## Ca2CoTeO6 in P2_1/c
r2SCAN+U results
G-modulus: 67 GPa
elastic modulus (E): 176 GPa

## Sr2IrO3 in Immm
r²SCAN results
G-modulus: 68 GPa
elastic modulus (E): 172 GPa

## La3GdO in Pm-3m
r2SCAN+rVV10 results
G-modulus: 29 GPa
elastic modulus (E): 72 GPa

## NdVO4 in I41/amd
r²SCAN results
G-modulus: 43 GPa
elastic modulus (E): 115 GPa

## Ba3GaO in Pm-3m
r2SCAN+rVV10 results
G-modulus: 18 GPa
elastic modulus (E): 46 GPa

## Mo2SbAs3O12 in Pm
r²SCAN results
G-modulus: 32 GPa
elastic modulus (E): 79 GPa

## V2CuC in P63/mmc
r²SCAN results
G-modulus: 63 GPa
elastic modulus (E): 171 GPa

## CaCu2V2O8 in P2_1/c
r2SCAN+U results
G-modulus: 31 GPa
elastic modulus (E): 82 GPa

## MgZnAl2 in Cmcm
r²SCAN results
G-modulus: 26 GPa
elastic modulus (E): 70 GPa

## MAX-phase Ti2GaN
r²SCAN results
G-modulus: 120 GPa
elastic modulus (E): 292 GPa

## BaNi2F6 in Pnma
r2SCAN+U results
G-modulus: 30 GPa
elastic modulus (E): 79 GPa

## Bi5Cu4S10 in C2/m
r²SCAN results
G-modulus: 22 GPa
elastic modulus (E): 57 GPa

## anatase TiO2 in I4_1/amd
r²SCAN results
G-modulus: 62 GPa
elastic modulus (E): 168 GPa
expt.: TiO2 (P42/mnm): Young's modulus = 285.1 GPa (Hill average of measured elastic constants); TiO2 (rutile, P42/mnm): shear modulus = 111 GPa

## FeRh2Se4 in C2/m
r²SCAN results
G-modulus: 37 GPa
elastic modulus (E): 96 GPa

## SnTe3 in P4/mmm
r2SCAN+rVV10 results
G-modulus: 14 GPa
elastic modulus (E): 38 GPa

## SnGeO4 in P3_121
r²SCAN results
G-modulus: 12 GPa
elastic modulus (E): 31 GPa